Calculated properties

hcp lead
functional: SevenNet-l3i5 (machine-learned potential)
volume: 32.0 Å³ per atom
lab value: volume 29.31 Å³/atom (diffraction)

Pb2HgS3 [P-3m1]
functional: DFT (PBE)
remark: doubtful: the gap is so narrow that the bands may be inverted
hole mass (harmonic mean over directions): 0.339 m_e

Ga2CS [P3m1]
functional: DFT-LDA
lowest optical phonon at the zone centre (negative if imaginary): 101.3 cm⁻¹

WMoTe4 [P-6m2], under biaxial strain of +1.5% in the (0001) plane
functional: rev-vdW-DF2
remark: doubtful
hole mass (harmonic mean over directions): 1.260 m_e
energy relative to the unstrained cell: 5.141 meV/atom

γ-TiAl [P4/mmm]
functional: DFT (PBE)
volume: 16.2 Å³ per atom

Zintl phase sodium thallide, under biaxial strain of +3% in the (110) plane
functional: DFT (PBE)
density: 6.402 g/cm³
mean distance to the nearest neighbour: 3.310 Å
shortest distance from Tl to its first shell of neighbours: 3.305 Å
longest distance from Tl to its first shell of neighbours: 3.440 Å
strain normal to the (110) plane: -2.100 %

Pb7Si3 [R3m]
functional: DFT (PBEsol)
calculated band gap: 0.00 eV

HfNb [P2_1/m]
functional: DFT (PBEsol)
remark: without LO-TO splitting
top optical phonon: 188 cm⁻¹

Zn2AsBr [R3m], +1.5% uniaxial deformation along [11-20]
functional: DFT-LDA
lattice constant a: 4.040 Å
lattice constant c: 19.82 Å
density: 5.022 g/cm³
mean distance to the nearest neighbour: 2.391 Å
shortest distance from Zn to its first shell of neighbours: 2.311 Å
longest distance from Zn to its first shell of neighbours: 2.352 Å

colquiriite-type LiSrCrF6
functional: PBE+U
net moment: 0.33 μB per atom

Sc3Co2Si3 [Cmcm], at 10 GPa
functional: TPSS
density of states within about 0.4 eV of the Fermi level: 0.633 states/eV per atom

PtCuSn2 [P-3m1], +2% biaxial strain in the (0001) plane, other dimensions held
functional: PET-OMat-S (machine-learned potential)
energy relative to the unstrained cell: 9.896 meV/atom
mean in-plane stress, positive in tension: 3.716 GPa

LaTe3, sheet
functional: PET-OMat-S (machine-learned potential)
remark: doubtful: it relaxed to a cell whose proportions differ from the given one's by over 8%; without LO-TO splitting
top optical phonon: 150 cm⁻¹

Hf3Ti3PtAl2 [Amm2]
functional: MACE-MPA-0 (machine-learned potential)
bulk modulus: 132 GPa

PtCoOSe [R3m], under biaxial strain of -2.4% in the (10-10) plane
functional: DFT (PBE)
volume: 14.0 Å³ per atom

scandium oxide [R-3c]
functional: vdW-DF-C09
calculated smallest direct gap: 4.196 eV
lab value: Sc2O3 (Ia-3): optical gap 5.65 eV (polycrystal, Tauc analysis of the UV absorption edge)

Mn3FeSi4 [R3], [1-100], [0001] shear strain component = +3%
functional: DFT (PBEsol)
density of states within about 0.2 eV of the Fermi level: 0.769 states/eV per atom
spin polarisation near the Fermi level: -37.90 %
largest spin moment on one atom: 0.870 μB
energy relative to the unstrained cell: 4.371 meV/atom
shear stress: 4.235 GPa

InBSb2 [P-4m2], under biaxial strain of -1% in the (001) plane
functional: DFT (r2SCAN)
volume: 25.6 Å³ per atom

SrTaP2Br [Ima2]
functional: DFT (PBEsol)
density: 5.620 g/cm³
mean distance to the nearest neighbour: 2.572 Å
lattice constant a: 9.626 Å
lattice constant b: 7.122 Å
lattice constant c: 7.075 Å
mean distance from the Br site to its 4 nearest neighbours: 2.980 Å

In2CTe [R3m], +1% biaxial strain in the (0001) plane
functional: DFT (PBEsol)
volume: 24.6 Å³ per atom

Cu4Ag2GaSn [Amm2], under biaxial strain of +2% in the (010) plane
functional: MACE-MPA-0 (machine-learned potential)
volume: 15.3 Å³ per atom

half-Heusler MgLiN
functional: DFT (PBE)
energy of formation: -0.65 eV per atom

ZrTiN2 [C2/m]
functional: DFT (PBE)
density of states within about 0.4 eV of the Fermi level: 0.397 states/eV per atom

AuSn4 [Ccce], +2.4% uniaxial deformation along [001]
functional: DFT-LDA
volume: 24.5 Å³ per atom
lab value: unstrained AuSn4 (Aea2): volume 24.84 Å³/atom (diffraction)